{"formula": "YAB (yttrium aluminium borate)", "xc": "r²SCAN", "volume [Å³/atom]": 9.0, "expt.": "volume = 9.02 Å³/atom (diffraction)"}
{"formula": "Mg7HgTa4O18", "sg": "P3", "xc": "r²SCAN", "volume [Å³/atom]": 11.1}
{"formula": "CaO5Zn4", "sg": "I-4", "xc": "HSE", "volume [Å³/atom]": 12.8}
{"formula": "AgI2PSr2", "sg": "P-3m1", "xc": "r2SCAN+rVV10", "volume [Å³/atom]": 32.9}
{"formula": "AgNa5Te3", "sg": "I-4m2", "xc": "r2SCAN+rVV10", "volume [Å³/atom]": 29.7}
{"formula": "CdInRh3Y", "sg": "P3m1", "xc": "r²SCAN", "volume [Å³/atom]": 17.3}
{"formula": "Zr3N", "sg": "P6322", "xc": "r²SCAN", "volume [Å³/atom]": 18.3}
{"formula": "GeS (germanium(II) sulfide)", "sg": "Cmcm", "xc": "r2SCAN+rVV10", "volume [Å³/atom]": 23.9, "expt.": "GeS (Pnma): volume = 20.48 Å³/atom (diffraction)"}
{"formula": "Rb3Zn3H2F7", "sg": "Pmmm", "xc": "r2SCAN+rVV10", "volume [Å³/atom]": 13.5}
{"formula": "Li4MgSi2", "sg": "R3m", "xc": "r²SCAN", "volume [Å³/atom]": 15.4}
{"formula": "BrH2Y", "sg": "R-3m", "xc": "r2SCAN+rVV10", "volume [Å³/atom]": 15.6}
{"formula": "Tl2PbI4", "sg": "Cmmm", "xc": "r2SCAN+rVV10", "volume [Å³/atom]": 46.2}